DFT results

compound	space group	system	expt.	functional	remark	result
perovskite KMgF3	Pm-3m	-	-	PBE0@PBE	-	computed band gap 10.33 eV
P$_{3}$PdZr$_{2}$	P$\bar{4}$m2, #115	-	-	PET-MAD-S 1.6 (machine-learned potential)	without LO-TO splitting	top zone-centre optical mode 322 cm^-1
CuIn$_{2}$SnSr	I4mm, #107	-	-	r2SCAN	-	room-temperature resistivity 13.8 μΩ-cm
N$_{4}$VW$_{3}$	Pm, #6	-	-	HSE06	-	N(E) within ~0.2 eV of E$_{F}$ 0.331 states/eV per atom
B2 RuV	-	-	-	LDA	-	N(E) within ~0.2 eV of E$_{F}$ 1.649 states/eV per atom; average Fermi velocity 2.974 10⁵ m/s
3R-NbS$_{2}$	-	(0001)-plane biaxial strain: +0.5%	-	GFN1-xTB (tight binding)	doubtful: it relaxed to a cell whose proportions differ from the given one's by over 8%	N(E) within ~0.2 eV of E$_{F}$ 1.438 states/eV per atom; average Fermi velocity 1.130 10⁵ m/s; strain energy per atom 0.611 meV/atom; half-trace of the in-plane stress tensor (compression negative) 0.694 GPa
CsAuHgTe2	Cmme	-	-	HSE06	-	computed band gap 1.48 eV
Br$_{6}$Li$_{2}$PRb	R$\bar{3}$, #148	-	-	r2SCAN	-	low-frequency dielectric constant 15.5
YRhS	F-43m	-	-	r2SCAN	-	volume 19.4 Å3/atom
CuRhTi$_{4}$	Cmmm, #65	-	-	PBEsol	-	softest optical mode frequency at q = 0 (negative if unstable) 109.0 cm^-1
AlNbO$_{6}$Pb$_{2}$	Fm$\bar{3}$m, #225	-	-	MS-B86bl	-	conduction-band effective mass 0.58 m₀
Ca$_{2}$MgPd$_{2}$	Immm, #71	-	-	r2SCAN	without LO-TO splitting	top zone-centre optical mode 278 cm^-1
SbAsS2F2	Pmn21	-	-	r2SCAN+rVV10	-	heat of formation -1.12 eV/atom
RuTa	Cmmm, #65	-	RuTa (P4/mmm): volume = 15.37 Å³/atom (diffraction)	MACE-MPA-0 (machine-learned potential)	-	volume 16.1 Å3/atom
AgCu$_{2}$	Cmcm, #63	-	-	r2SCAN+SOC	-	heat of formation 0.11 eV/atom
F$_{8}$HfTh	I$\bar{4}$m2, #119	-	-	CAM-B3LYP+SOC	-	bulk elastic modulus 63 GPa
Rh$_{5}$Ta$_{3}$	Cmmm, #65	(001)-plane biaxial strain: -1.6%	-	r2SCAN	-	unit cell dimension a 7.441 Å; b-axis lattice constant 7.990 Å; lattice parameter c 4.046 Å; density 14.60 g/cc; mean nearest-neighbour (NN) spacing 2.669 Å; shortest center-to-vertex distance in the Rh coordination polyhedron 2.640 Å
BaCdIn$_{3}$	I$\bar{4}$m2, #119	-	-	HSE06	-	softest optical mode frequency at q = 0 (negative if unstable) 36.77 cm^-1
ordered BaIn$_{0.5}$Ga$_{1.5}$	Cm, #8	-	-	PBEsol	-	unit cell dimension a 11.30 Å; b-axis lattice constant 4.937 Å; lattice parameter c 7.837 Å; density 6.276 g/cc; mean nearest-neighbour (NN) spacing 2.950 Å; angle β between the conventional lattice vectors a and c 133.6 deg
Mo$_{6}$NbTa$_{2}$	P$\bar{3}$1m, #162	-	-	HSE12s+SOC	-	computed band gap 0.00 eV
AuBa$_{2}$Zn	P3m1, #156	-	-	LDA	-	N(E) within ~0.2 eV of E$_{F}$ 1.070 states/eV per atom
1T-PtSe$_{2}$	-	-	volume = 20.18 Å³/atom (diffraction)	r2SCAN+rVV10	-	volume 21.1 Å3/atom
F$_{3}$Sb	Ama2, #40	-	a = 7.26, b = 7.46, c = 4.95 Å (single crystal, single-crystal diffraction, on the paper's own axes), density = 4.379 g/cm³ (orthorhombic, 294 K)	HSE06+D3	-	unit cell dimension a 7.066 Å; b-axis lattice constant 7.455 Å; density 4.495 g/cc; mean nearest-neighbour (NN) spacing 1.967 Å
MgPdZnZr	F$\bar{4}$3m, #216	-	-	LDA	-	N(E) within ~0.2 eV of E$_{F}$ 0.519 states/eV per atom; average Fermi velocity 3.845 10⁵ m/s
ordered Cs$_{0.5}$K$_{0.5}$CdAs$_{0.75}$P$_{0.25}$	Cm, #8	-	-	PET-MAD-S 1.6 (machine-learned potential)	-	transverse elastic wave velocity in the polycrystal 2.077 km/s; elastic Debye temperature θ$_{D}$ 216.1 K
Al$_{2}$GaP$_{3}$	I$\bar{4}$m2, #119	(001)-plane biaxial strain: +2%, cell clamped out of plane	-	r2SCAN	-	mean nearest-neighbour (NN) spacing 2.397 Å; shortest center-to-vertex distance in the Ga coordination polyhedron 2.400 Å; maximum first-shell Ga–neighbour separation r$_{max}$ 2.400 Å
BaBi$_{2}$Sr$_{2}$	P$\bar{3}$m1, #164	-	-	PBEsol	without LO-TO splitting	top zone-centre optical mode 113 cm^-1
Cl$_{4}$GaO$_{4}$Tl$_{3}$	Fmm2, #42	-	-	SCAN+rVV10	-	volume 19.6 Å3/atom
GeIn$_{4}$O$_{8}$Zn	R3m, #160	-	-	SevenNet-l3i5 (machine-learned potential)	-	volume 13.8 Å3/atom
Au$_{2}$Cu$_{3}$	I4/mmm, #139	pressurized to 3 GPa	-	HSE06	-	volume 13.9 Å3/atom
CrRuTaZr	P4mm, #99	-	-	HSE06	-	heat of formation -0.22 eV/atom
Nb$_{4}$W	C2/m, #12	-	-	PBEsol	without LO-TO splitting	top zone-centre optical mode 218 cm^-1